Calculated properties

r2SCAN predicts that Mg3SrSiN4 [Cm, No. 8] has a volume of 13 Å³/atom. Experimentally, Mg3SrSiN4 (I41/a) has a volume of 12.40 Å³/atom (293 K, diffraction).
r²SCAN+rVV10 gives Sn4TeS7 [P3m1] a CBM effective mass of 0.43 m_e.